DFT results

[hybrid DFT (HSE06)] tetragonal indium monotelluride, -1.6% biaxial strain in the (100) plane: volume = 32.4 Å³/atom [measured: unstrained InTe (Fm-3m): volume = 29.22 Å³/atom (diffraction)]
[PET-OMat-S (machine-learned potential)] Sn3RuSr (I4mm): bulk modulus = 59 GPa
[DFT (r2SCAN)] manganese aluminum (Pm-3m), +1.5% uniaxial strain along [111] (remark: doubtful): energy relative to the unstrained cell = 1.711 meV/atom, uniaxial stress, positive in tension = 3.551 GPa
[DFT (PBEsol)] UKCsBr6 (F-43m): magnetic moment = 0.22 μB/atom
[hybrid DFT (HSE06)] Al3Pt2Co3 (R-3m): volume = 13.9 Å³/atom
[DFT (PBEsol)] Sn2Rh (Cmce), +2% uniaxial strain along [100], other dimensions held: computed band gap = 0.00 eV [measured: unstrained Sn2Rh (C16, I4/mcm): band gap = 0 eV (a metal, no gap)]
[BEEF-vdW] fluorite-type PtAl2 (Fm-3m), +2% uniaxial strain along [111]: density of states within about 0.2 eV of the Fermi level = 0.403 states/eV per atom, mean Fermi velocity = 9.808 10⁵ m/s, energy relative to the unstrained cell = 3.132 meV/atom, uniaxial stress, positive in tension = 2.488 GPa
[DFT (PBEsol)] U4Te3O4 (I4/mmm), +4.5% uniaxial strain along [001], other dimensions held (remark: doubtful): density of states within about 0.4 eV of the Fermi level = 1.804 states/eV per atom, spin polarisation near the Fermi level = 95.14 %
[DFT (r2SCAN)] Ti2HfZrRh12 (I4/mmm), on the lattice of Sc2HfZrRh12: density of states within about 0.4 eV of the Fermi level = 0.885 states/eV per atom
[DFT (PBEsol)] GeSc2S2Te2 (Imm2), +1.5% uniaxial strain along [010], other dimensions held: energy relative to the unstrained cell = 2.412 meV/atom, uniaxial stress, positive in tension = 2.081 GPa
[hybrid DFT (HSE06)] InWO4 (P-3m1): volume = 19.0 Å³/atom
[r2SCAN+D3(BJ)] GeCl3 (R-3): onset of strong absorption (10 per μm) = 4.037 eV, reflectance at 589 nm = 8.975 %, refractive index at 589 nm = 1.855, extinction coefficient at 589 nm = 0.000, refractive index at 193 nm = 2.236, extinction coefficient at 193 nm = 0.457
[GFN1-xTB (tight binding)] bismuth diselenide (C2/m): volume = 23.6 Å³/atom
[DFT (r2SCAN)] La4Zn3 (R-3): elastic constant C33 = 70.42 GPa, elastic constant C44 = 12.07 GPa, Poisson's ratio (Hill average) = 0.352, longitudinal speed of sound in a polycrystal = 3.087 km/s, transverse speed of sound in a polycrystal = 1.474 km/s, elastic Debye temperature = 163.8 K
[PBEsol+DMFT] CoLaSi2 (Cmcm): largest lasting moment of a d shell in the paramagnet = 0.121 μB, largest instantaneous moment of a d shell = 1.365 μB, mass enhancement of the quasiparticles = 1.205
[DFT (PBEsol)] Al2CoTi (P4/mmm): lowest optical phonon at the zone centre (negative if imaginary) = 191.7 cm⁻¹